DFT results

crystal & symmetry & system & method & calculated smallest direct gap [eV] & measured \\
\hline
Al$_{5}$C$_{3}$N & P6$_{3}$mc & +1% uniaxial strain along [11-20] & HSE06 & 2.536 & - \\
In$_{2}$AlAs$_{3}$ & C222$_{1}$ & on the lattice of In2AlP3 & LDA & 0.818 & - \\
LaAuSe$_{2}$ & Pnnm & - & GGA-PBEsol & 1.413 & - \\
ordered ZnS$_{0.5}$Se$_{0.25}$Te$_{0.25}$ & Pm & -0.8% uniaxial strain along [100] & DD-RSH-CAM & 2.448 & - \\
CsKS & P4/nmm & - & WC & 2.388 & - \\
Cs$_{2}$AgPBr$_{6}$ & Fm$\bar{3}$m & - & LDA & 1.459 & - \\
BaCaBeSb$_{2}$ & Cmc2$_{1}$ & -1.6% biaxial strain in the (100) plane & HSE06 & 0.693 & - \\
zinc telluride (ZnTe) & P4$_{2}$/mnm & - & HSE06 & 2.338 & ZnTe (F-43m): band gap = 2.26 eV (298 K) \\
PbTi$_{4}$O$_{9}$ & C2 & - & DD-PBE0 & 4.689 & - \\
CsKAuP & P2$_{1}$/m & at 2 GPa & HSE06 & 1.351 & - \\
SrIn$_{2}$PbCl$_{6}$ & R3 & - & r²SCAN & 3.644 & - \\
Zn3S2Se & R3m & +1.5% biaxial strain in the (0001) plane & HSE06 & 2.763 & - \\
CsSrIrH6 & F-43m & - & HSE06 & 4.274 & - \\
Na$_{2}$Li$_{2}$SrP$_{2}$ & R$\bar{3}$m & - & HSE06 & 1.968 & - \\
FrRbK$_{2}$OI$_{2}$ & I4mm & - & HSE06 & 2.366 & - \\
ordered In$_{0.25}$Ga$_{0.75}$Se$_{0.875}$S$_{0.125}$ & P3m1 & -0.5% biaxial strain in the (0001) plane & CAM-B3LYP & 4.103 & - \\
Rb$_{2}$PdHg$_{2}$Cl$_{8}$ & C2/m & +0.75% shear strain between [010] and [001] & HSE06 & 3.392 & - \\
HgGaCl & P3m1 & - & HSE12 & 2.297 & - \\
barium metaniobate (BaNb$_{2}$O$_{6}$) & C2/m & -0.8% uniaxial strain along [001] & evGW0@PBEsol & 5.973 & unstrained BaNb2O6 (C2221): band gap = 3.84 eV (powder, diffuse reflectance) \\
antifluorite potassium telluride & - & +4.5% uniaxial strain along [001] & MN12-SX & 2.179 & - \\
Lu$_{2}$YAlO$_{6}$ & R$\bar{3}$ & - & HSE06 & 5.660 & - \\
Sr2MgTeO6 & C2/m & - & HSE06 & 4.516 & - \\
Li$_{5}$PS & P4/mmm & - & LDA & 1.989 & - \\
ordered In$_{0.2}$Ga$_{0.4}$Al$_{0.4}$Sb & Cm & - & GW (G0W0@HSE06) & 1.373 & - \\
AgCuSc$_{2}$Se$_{4}$ & I$\bar{4}$2m & +1.5% uniaxial strain along [001] & HISS+SOC & 2.649 & - \\
Ga7P3As3Sb & R3m & +1.2% uniaxial strain along [0001] & HSE06 & 0.508 & - \\
LiBa2AgSb2 & P-6m2 & - & mBJ & 1.072 & - \\
Sc$_{3}$InGa$_{2}$N$_{6}$ & P3m1 & on the lattice of Sc3InAl2N6 & evGW0@PBEsol & 2.147 & - \\
ferroelectric LN & R3c & +2.4% shear strain between [0001] and [1-100] & HSE06 & 5.009 & unstrained LiNbO3 (R3c): smallest direct gap = 3.9 eV (single crystal, 298 K, direct transition) \\
Ba$_{2}$TlVO$_{6}$ & I4/m & - & HLE17 & 1.431 & - \\
B2PSb & R3m & - & GGA-PBEsol & 1.549 & - \\
ThOsH6 & R-3m & - & HSE12 & 4.109 & - \\